{"formula": "Cs2SrMgBr6", "sg": "No. 225", "xc": "AM05+U", "remark": "without LO-TO splitting", "top optical phonon [cm⁻¹]": 215}
{"formula": "SrBr3", "sg": "P-1", "xc": "r2SCAN", "remark": "without LO-TO splitting", "top optical phonon [cm⁻¹]": 206}
{"formula": "CdAl2SeTe3", "sg": "No. 1", "case": "under uniaxial strain of +3% in the [010] direction, other dimensions fixed", "xc": "r2SCAN", "remark": "without LO-TO splitting", "top optical phonon [cm⁻¹]": 341}
{"formula": "iodine trifluoride (IF3)", "sg": "No. 36", "case": "2 GPa", "xc": "PET-MAD-S 1.6+D3(BJ) (machine-learned potential)", "remark": "doubtful: it relaxed to a cell whose proportions differ from the given one's by over 8%; without LO-TO splitting", "top optical phonon [cm⁻¹]": 600}
{"formula": "cesium tetrafluoroaluminate (CsAlF4)", "sg": "No. 123", "xc": "PET-MAD-S 1.6 (machine-learned potential)", "remark": "without LO-TO splitting", "top optical phonon [cm⁻¹]": 695}
{"formula": "Co2Sn3Pb", "sg": "No. 42", "case": "8 GPa", "xc": "HSE06", "remark": "without LO-TO splitting", "top optical phonon [cm⁻¹]": 252}
{"formula": "Mg2PtPd", "sg": "No. 123", "xc": "PBEsol", "remark": "without LO-TO splitting", "top optical phonon [cm⁻¹]": 320}
{"formula": "strontium carbonate (SrCO3)", "sg": "No. 160", "case": "-1% [1-100] uniaxial strain", "experimental value": "unstrained SrCO3 (Pnma): highest zone-centre phonon 1546 cm⁻¹ (298 K, Raman spectroscopy)", "xc": "HSE12s", "remark": "without LO-TO splitting", "top optical phonon [cm⁻¹]": 1531}
{"formula": "GeZr4S3Se7", "sg": "P3m1", "case": "on the lattice of HfZr4S3Se7", "xc": "rVV10", "remark": "without LO-TO splitting", "top optical phonon [cm⁻¹]": 301}
{"formula": "VNi2Ag", "sg": "P4/mmm", "xc": "r2SCAN", "remark": "without LO-TO splitting", "top optical phonon [cm⁻¹]": 289}
{"formula": "Y4CuZn", "sg": "P4/mmm", "xc": "MACE-MPA-0 (machine-learned potential)", "remark": "without LO-TO splitting", "top optical phonon [cm⁻¹]": 135}
{"formula": "ZrO2", "sg": "P42/nmc", "experimental value": "highest zone-centre phonon 648 cm⁻¹ (tetragonal, powder, Raman spectroscopy)", "xc": "r2SCAN", "remark": "without LO-TO splitting", "top optical phonon [cm⁻¹]": 647}
{"formula": "LaPdSi", "sg": "No. 109", "case": "+1.5% [110] uniaxial strain", "xc": "PET-OMat-S (machine-learned potential)", "remark": "without LO-TO splitting", "top optical phonon [cm⁻¹]": 293}
{"formula": "R-niobium(V) oxide", "sg": "No. 12", "case": "-3% [001] uniaxial strain", "experimental value": "unstrained Nb2O5 (N, C2/m): highest zone-centre phonon 995 cm⁻¹ (298 K)", "xc": "BLYP", "remark": "without LO-TO splitting", "top optical phonon [cm⁻¹]": 784}
{"formula": "Co2NiGe3", "sg": "C2/m", "xc": "PBEsol", "remark": "without LO-TO splitting", "top optical phonon [cm⁻¹]": 299}
{"formula": "TaRu2", "sg": "No. 65", "xc": "PET-OMat-S (machine-learned potential)", "remark": "without LO-TO splitting", "top optical phonon [cm⁻¹]": 208}
{"formula": "VTaGe4", "sg": "No. 12", "case": "10 GPa", "xc": "PBEsol", "remark": "without LO-TO splitting", "top optical phonon [cm⁻¹]": 281}
{"formula": "Rb3K3TeS2Se3", "sg": "No. 146", "case": "+1.5% [1-100] uniaxial strain", "xc": "r2SCAN", "remark": "without LO-TO splitting", "top optical phonon [cm⁻¹]": 359}
{"formula": "ZrMoS2Te2", "sg": "No. 187", "xc": "r²SCAN+rVV10", "remark": "without LO-TO splitting", "top optical phonon [cm⁻¹]": 364}
{"formula": "Hg5S4Se", "sg": "Imm2", "xc": "PBEsol", "remark": "without LO-TO splitting", "top optical phonon [cm⁻¹]": 271}
{"formula": "In4Ga3P3As4", "sg": "No. 160", "case": "under uniaxial strain of +3% in the [0001] direction, other dimensions fixed", "xc": "r2SCAN", "remark": "without LO-TO splitting", "top optical phonon [cm⁻¹]": 341}
{"formula": "TiVMo2O6", "sg": "R3", "case": "+3.6% biaxial strain in the (0001) plane, other dimensions held", "xc": "PBEsol", "remark": "doubtful: it relaxed to a cell whose proportions differ from the given one's by over 8%; without LO-TO splitting", "top optical phonon [cm⁻¹]": 549}
{"formula": "Fe2Ni2Tl", "sg": "No. 166", "xc": "SevenNet-0 (machine-learned potential)", "remark": "without LO-TO splitting", "top optical phonon [cm⁻¹]": 213}
{"formula": "LaLuTa2O8", "sg": "No. 5", "xc": "PBEsol", "remark": "without LO-TO splitting", "top optical phonon [cm⁻¹]": 798}